Computed values

Crystal & Space group & Theory & Cell volume per atom [Å3/atom] & measured \\
\hline
orthorhombic silver copper sulfide & Cmcm, orthorhombic & DFT-r2SCAN & 18 & volume 18.00 Å³/atom (diffraction) \\
trigonal BaTiTeO$_6$ & P312, trigonal & DFT-r2SCAN & 15 & - \\